Computed values

| Compound | Space group | Case | Method | Remark | Result | lab value |
|---|---|---|---|---|---|---|
| cubic KSrIn3P4 | P-43m | - | MACE-MPA-0 (machine-learned potential) | without LO-TO splitting | highest phonon wavenumber at q = 0 (without LO–TO splitting) 370 cm^-1 | - |
| orthorhombic ordered Sn0.5Ge0.125Si0.375 | Pmm2 | biaxially strained by -1.2% in the (010) plane | GFN1-xTB (tight binding) | - | strain energy E_s 2.409 meV per atom; half-trace of the in-plane stress tensor (compression negative) -1.166 GPa | - |
| AgCu2Au | P3m1 | +2.4% biaxial strain in the (10-10) plane, other dimensions held | PET-MAD-S 1.6 (machine-learned potential) | - | strain energy E_s 13.11 meV per atom; half-trace of the in-plane stress tensor (compression negative) 5.508 GPa | - |
| monoclinic MgZn5O6 | Cm | biaxially strained by +0.8% in the (001) plane | DFT-PBE | - | directional harmonic mean hole mass ⟨1/m_h*⟩⁻¹ 0.578 mₑ; strain energy E_s 1.055 meV per atom; half-trace of the in-plane stress tensor (compression negative) 1.630 GPa | - |
| hexagonal Be (beryllium) | P6_3/mmc | biaxially strained by +0.8% in the (0001) plane | AM05 | - | mean atomic volume 8 Å³ per atom | unstrained Be (P63/mmc): volume = 8.11 Å³/atom (diffraction) |
| LiMg6InO8 | P4/mmm | -0.75% biaxial strain in the (110) plane | DFT-PBE | - | a-axis lattice constant 4.297 Å; unit-cell parameter c 8.616 Å; mass density 4.129 g/cc; mean nearest-neighbour (NN) spacing 2.079 Å; shortest Mg–X distance (X in the first shell) 1.989 Å; longest Mg–X distance (X = first-shell neighbor) 2.319 Å | - |
| InGaCdO4 | R3m | - | DFT-PBE | - | mean atomic volume 13 Å³ per atom | - |
| rhombohedral ordered Al1.5Ga0.5O3 | R-3 | - | PBE+D3(BJ) | - | theoretical lowest direct band-gap energy E_dir 4.939 eV | Al1.5Ga0.5O3 (alloy, R-3c): band gap = 7.88 eV (film, XPS energy-loss onset) |
| orthorhombic NiCo3Si8 | Cmmm | biaxially strained by +1.6% in the (010) plane | DFT-PBE | - | longest Co–X distance (X = first-shell neighbor) 2.339 Å; out-of-plane strain normal to (010) -1.838 % | - |
| K2Bi2Ni2O7 | P-3m1 | - | PBE+U | - | a-axis lattice constant 5.908 Å; unit-cell parameter c 8.311 Å | - |
| rock-salt YP | Fm-3m | - | DFT-PBE | - | Fermi-level density of states 0.101 states/eV per atom | - |
| rhombohedral PbSi4C5 | R3m | - | GFN1-xTB (tight binding) | - | mean atomic volume 12 Å³ per atom | - |
| rhombohedral HgSbSe2 | R-3m | lattice parameters set to NaSbSe2 values | DFT-PBEsol | - | density of states within about 0.2 eV of the Fermi energy 0.488 states/eV per atom; avg. Fermi velocity v_F 7.105 10⁵ m/s | - |
| PbGeSeTe | P4/mmm | on the lattice of SnGeSeTe | DFT-r2SCAN | - | mean nearest-neighbour (NN) spacing 2.983 Å; ⟨d⟩ from the Pb site to its 6 NNs 3.017 Å | - |
| Ta2W3N5 | Cm | +3% biaxial strain in the (010) plane | DFT-r2SCAN | - | longest Ta–X distance (X = first-shell neighbor) 2.292 Å; out-of-plane strain normal to (010) -1.729 % | - |
| CuAu-ordered Ga0.5Al0.5N | P-4m2 | - | HSE06@PBE | - | theoretical lowest direct band-gap energy E_dir 3.932 eV | - |